When Mg3TiPd4 (No. 123) is calculated with DFT (PBEsol), the lowest optical phonon at the zone centre (negative if imaginary) is 67.23 cm⁻¹.
We ran HSE06 hybrid DFT on PbZnSe2 (No. 8) and found that its volume is 29.5 Å³/atom.
We ran r2SCAN meta-GGA on LaTi2CoPd (I4mm) and found that its density is 6.939 g/cm³, its mean distance to the nearest neighbour is 2.613 Å, its lattice constant a is 4.279 Å, its lattice constant c is 10.46 Å and its mean distance from the Co site to its 5 nearest neighbours is 2.446 Å.
We ran r2SCAN+D4 on AuBiS2 (R-3m) and found that its lowest optical phonon at the zone centre (negative if imaginary) is 40.71 cm⁻¹, its mean electronic relative permittivity is 8.780 and its long-wavelength refractive index (mean over directions) is 2.963.
When InScO3 (No. 161) is calculated with PET-MAD-S 1.6 (machine-learned potential), the bulk modulus is 176 GPa.
When BaCaHgSb2 (No. 36) is calculated with r2SCAN meta-GGA, the lowest optical phonon at the zone centre (negative if imaginary) is 33.61 cm⁻¹.
We ran optB88-vdW on ordered LiTaSe0.5S1.5 (No. 156) (remark: doubtful: it includes the strain energy of another functional's geometry) and found that its formation energy is -1.37 eV/atom.
When HgPbZn3S3Te2 (No. 8) is calculated with DFT (PBEsol), the hole mass (harmonic mean over directions) is 0.325 m_e.
We ran DFT (PBEsol) on ZrIrPdAl (F-43m) and found that its volume is 15.9 Å³/atom.
We ran r2SCAN meta-GGA on HgZn3SeTe3 (R3m) (at 2 GPa) and found that its lowest optical phonon at the zone centre (negative if imaginary) is 18.49 cm⁻¹.
When Ti4Ir3PtGe4 (No. 215) is calculated with HSE06 hybrid DFT (remark: doubtful: it includes the strain energy of another functional's geometry), the formation energy is -0.85 eV/atom.
When CaO2 (No. 63) is calculated with r2SCAN0, the calculated smallest direct gap is 6.186 eV.
When ordered ZnSn0.5Ge0.5N2 (No. 82) (ε_[001] = +1%, uniaxial) is calculated with DFT (PBEsol), the calculated smallest direct gap is 0.723 eV.
We ran r2SCAN+D3(BJ) on ordered Ga0.25Al0.75P0.25As0.75 (No. 8) (-1.5% (010) biaxial strain) and found that its lowest optical phonon at the zone centre (negative if imaginary) is 71.88 cm⁻¹, its mean electronic relative permittivity is 8.512 and its long-wavelength refractive index (mean over directions) is 2.917.
We ran HSE06 hybrid DFT on Ta2TiCo9 (P-3m1) (+3% biaxial strain in the (0001) plane) and found that its volume is 11.9 Å³/atom.
We ran DFT-LDA on GeSe2 (No. 140) (constrained to the PbSe2 lattice) and found that its density of states within about 0.2 eV of the Fermi level is 0.137 states/eV per atom.
We ran HSE06 hybrid DFT on ordered CsAcSe0.5S1.5 (No. 6) and found that its calculated band gap is 3.40 eV.
We ran r2SCAN meta-GGA on CdHg6Se7 (No. 160) and found that its lowest optical phonon at the zone centre (negative if imaginary) is 13.80 cm⁻¹.
We ran optB88-vdW on Co2RuSi2 (I4/mmm) and found that its calculated band gap is 0.00 eV.
When ordered Ge0.375Sn0.625 (No. 160) is calculated with r2SCAN meta-GGA, the density of states within about 0.2 eV of the Fermi level is 0.112 states/eV per atom.
When Sr3MgN (Pm-3m) is calculated with r2SCAN meta-GGA, the density of states within about 0.2 eV of the Fermi level is 0.713 states/eV per atom, the Drude plasma energy (mean over directions) is 3.065 eV and the resistivity times mean free path, ρλ (mean over directions) is 23.66 10⁻¹⁶ Ω m².
We ran r2SCAN meta-GGA on Ti2FeIr2PtAl2 (No. 115) (remark: without LO-TO splitting) and found that its highest zone-center phonon is 365 cm-1.
When WTaAl6 (No. 12) is calculated with r2SCAN meta-GGA, the density of states within about 0.2 eV of the Fermi level is 0.369 states/eV per atom.
When RhPdO2 (No. 166) is calculated with HSE06 hybrid DFT, the calculated band gap is 0.00 eV. Experiment gives it a band gap of 0 eV (metallic, no gap).
When Rb3SeO4H (No. 215) (constrained to the Cs3SeO4H lattice) is calculated with r2SCAN meta-GGA (remark: without LO-TO splitting), the highest zone-center phonon is 824 cm-1.
When BaAu2PbTe4 (No. 23) is calculated with r2SCAN meta-GGA, the formation energy is -0.59 eV/atom.
We ran HSE06 hybrid DFT on CuSn2GaO4 (No. 12) (ε_[001] = +2%, uniaxial) and found that its lattice constant a is 11.86 Å, its lattice constant b is 3.230 Å, its lattice constant c is 6.270 Å, its density is 6.172 g/cm³, its mean distance to the nearest neighbour is 1.963 Å and its shortest distance from Ga to its first shell of neighbours is 1.912 Å.
We ran DFT (PBEsol) on Y4ZrScZn6 (No. 12) (remark: without LO-TO splitting) and found that its highest zone-center phonon is 191 cm-1.
When VMnGa (I4mm) is calculated with HSE06 hybrid DFT, the lowest optical phonon at the zone centre (negative if imaginary) is 198.1 cm⁻¹.
We ran MACE-MPA-0 (machine-learned potential) on ordered Ba0.5Sr0.5Si2 (No. 216) and found that its lowest optical phonon at the zone centre (negative if imaginary) is 106.8 cm⁻¹.
We ran HSE06 hybrid DFT on CuAu (No. 191) and found that its volume is 16.8 Å³/atom. In the lab, CuAu (P4/mmm) shows a volume of 14.39 Å³/atom (diffraction).
When Ca3Hf2O7 (No. 139) is calculated with HSE06 hybrid DFT, the calculated band gap is 5.12 eV.